Crystal & Symmetry & System & experimental value & Theory & Remark & Atomic volume [Å^3/atom] \\
\hline
Be4FeGe & F-43m & - & - & SCAN & - & 8.8 \\
FeSeSN$_{3}$Cl$_{2}$ & P$\bar{1}$ & - & - & rev-vdW-DF2 & doubtful & 18.0 \\
Mg$_{2}$HfZrRh$_{2}$Ga$_{2}$ & P$\bar{4}$m2 & P$\bar{4}$m2 chemical order, 33% hetero-pairs & - & DFT (PBEsol) & - & 17.4 \\
K2NiF4-type Ca$_{2}$GeO$_{4}$ & - & (001) biaxial strain, ε = -1.5% & unstrained Ca2GeO4 (Pnma): volume 14.46 Å³/atom (295 K, diffraction) & DFT (r2SCAN) & - & 11.5 \\
C$_{4}$H$_{12}$F$_{4}$O$_{2}$S$_{2}$Sn$_{2}$ & P$\bar{1}$ & - & volume 11.90 Å³/atom (100 K, diffraction) & SevenNet-0+D3(BJ) (machine-learned potential) & - & 12.1 \\
2H-AgAlO$_{2}$ & - & (11$\bar{2}$0) biaxial strain, ε = -1.2% & unstrained AgAlO2 (P63/mmc): volume 11.09 Å³/atom (diffraction) & DFT-LDA & - & 10.5 \\
ZrV$_{2}$N & Cmmm & at 10 gigapascals & - & SevenNet-l3i5 (machine-learned potential) & - & 13.0 \\
Ta$_{5}$VCr$_{2}$ & I4/mmm & (110) biaxial strain, ε = +1.5% & - & MACE-MPA-0 (machine-learned potential) & - & 16.3 \\
Nb$_{6}$MnMg & Pm$\bar{3}$ & uniaxially strained by -0.8% along [111] & - & MACE-MPA-0 (machine-learned potential) & - & 17.7 \\
Au$_{3}$Ag$_{4}$Zn$_{2}$In$_{3}$ & P3m1 & - & - & DFT (PBEsol) & - & 18.0 \\
Mg$_{2}$SiO$_{4}$ & P$\bar{3}$m1 & (0001) biaxial strain, ε = -2.4% & unstrained Mg2SiO4 (Pnma): volume 10.34 Å³/atom (diffraction) & rMS-RPBEl & - & 10.4 \\
NaBrF2 & R-3m & -3.6% biaxial strain in the (0001) plane & - & hybrid DFT (HSE06) & - & 17.5 \\
Ga6AsBi5 & R3 & - & - & DFT (r2SCAN) & - & 30.2 \\
ScTaCo & P4/nbm & - & - & MACE-MPA-0 (machine-learned potential) & - & 16.7 \\
CdSiP2 & I-42d & -2.4% uniaxial strain along [110] & - & DFT (PBEsol) & - & 20.7 \\
Ti$_{5}$Cr$_{3}$C$_{2}$N$_{2}$ & C2 & - & - & DFT (r2SCAN) & doubtful & 12.2 \\